Task: estimate the GGA-PBEsol result for the (110) facet of CuBO2 [I-42d] (15.2-Å-thick slab).
Answer: γ_surf 0.52 J/m^2

Task: estimate the PET-OMat-S (machine-learned potential) result for MnFe2ZnN [P4/mmm].
Answer: elastic stiffness c44 48.72 GPa, Poisson's ratio (Voigt–Reuss–Hill average) 0.243, polycrystalline longitudinal sound velocity 4.855 km s⁻¹, vt (polycrystal) 2.829 km s⁻¹ and Debye temperature from elastic constants 421.9 K

Task: estimate the GGA-PBEsol result for Au3In3S3TeSe2 [Cm].
Answer: atomic volume 26.8 Å3/atom

Task: estimate the r2SCAN meta-GGA result for a neutral missing arsenic atom (site 1 of 7) in In4Ga2AlAs7 [Cm] (calculated in a cell of 42 atoms).
Answer: average displacement of first-nearest-neighbor atoms away from the defect site -0.260 Å and largest displacement of a host atom 0.450 Å

Task: estimate the r2SCAN meta-GGA result for a (001)-oriented film of Ni2AuCu8 (thickness: approx. 11 Å, indexing: ordered cell, substitution: Ag for outermost Cu).
Answer: workfunction 4.24 eV

Q: What does DSH give for a mercury-for-zinc substitution in Cu2ZnI4 [P-42m] (substitution level 1/4)?
A: The calculated maximum bandgap in the neighbourhood of the Fermi energy is 3.210 eV and the calculated occupied-unoccupied gap is 3.210 eV.
As measured, Cu2ZnI4 (I-42m) has a band gap of 3.1 eV (film, optical absorption).

Q: What does r2SCAN meta-GGA give for an iron-for-cobalt substitution (6-fold site) in Sc3Co2In4 [P-6] (substitution level 1/6)?
A: The ΔE_sub is 0.63 eV.

Task: estimate the r2SCAN+D3(BJ)-ATM result for a phosphorus-for-sulfur substitution (site 2 of 7) in Ag4CdGe2S7 [Cc] (substitution level 1/14).
Answer: net spin magnetisation per cell 1 Bohr magnetons and highest spin magnetic moment among all atomic sites 0.297 Bohr magnetons

Task: estimate the r2SCAN+rVV10 result for TaMnGa2 [P4/mmm].
Answer: DOS within ~0.4 eV of EF 0.437 states/eV per atom, DOS spin polarization near EF -13.88 % and highest spin magnetic moment among all atomic sites 3.581 Bohr magnetons

Task: estimate the GGA-PBEsol result for a tungsten-for-indium substitution in CsCl-type PdIn (substitution level 1/16).
Answer: ΔE_sub 3.03 eV

Q: What does r2SCAN+rVV10 give for a rhodium-for-cadmium substitution in cinnabar-type CdTe (substitution level 1/12)?
A: The ΔE_sub is 1.60 eV.

Q: What does r2SCAN meta-GGA give for PtPd3Sb [C2/m] (remark: doubtful: this method may have relaxed the cell to another structure than the given one)?
A: The DOS within ~0.4 eV of EF is 0.512 states/eV per atom.

Task: estimate the HISS result for the (100) facet of Ti2Ni2Sn [P4_2/mnm] (6.7-Å-thick slab).
Answer: DOS within ~0.2 eV of EF 0.474 states/eV per atom

Q: What does r2SCAN meta-GGA give for the (0001) surface of Fe6ZrGe4 [R-3m] (19.7 Å film) (remark: not the ground state)?
A: The avg. NN distance rNN is 2.534 Å, the film thickness measured between the outermost atomic centers is 19.15 Å and the shortest nearest-neighbor distance is 2.481 Å.

Task: estimate the GGA-PBEsol result for a neutral missing oxygen atom in ScMnAsO [P4/nmm] (calculated in a cell of 32 atoms).
Answer: DOS within ~0.4 eV of EF 0.391 states/eV per atom, DOS spin polarization near EF -9.26 % and highest spin magnetic moment among all atomic sites 2.392 Bohr magnetons

Task: estimate the r2SCAN meta-GGA result for the (001) surface of FeAuZn [P4/nmm] (9.5 Å film).
Answer: calculated bandgap 0.00 eV